monoclinic VBiO4: theory against experiment

### Highest zone-center phonon (calculated without LO-TO splitting)
| source | value | notes |
|---|---|---|
| SevenNet-l3i5 (machine-learned potential) | 776.3 cm⁻¹ | calculated |
| r²SCAN | 825 cm⁻¹ | calculated |
| HSE | 857.4 cm⁻¹ | calculated |
| GGA-PBEsol | 808.7 cm⁻¹ | calculated |
| lab | 831 cm⁻¹ | 295 K, Raman scattering |

### Density
| source | value | notes |
|---|---|---|
| HSE | 7.083 g/cm³ | calculated |
| GGA-PBE | 7.041 g/cm³ | calculated |
| lab | 6.95 g/cm³ | clinobisvanite |

### Volume
| source | value | notes |
|---|---|---|
| SevenNet-l3i5 (machine-learned potential) | 13.15 Å³/atom | calculated |
| HSE | 12.66 Å³/atom | calculated |
| SevenNet-0 (machine-learned potential) | 12.76 Å³/atom | calculated |
| GGA-PBEsol | 12.58 Å³/atom | calculated |
| GGA-PBE | 12.67 Å³/atom | calculated |
| r²SCAN | 12.7 Å³/atom | calculated |
| lab | 12.88 Å³/atom | 295 K, diffraction |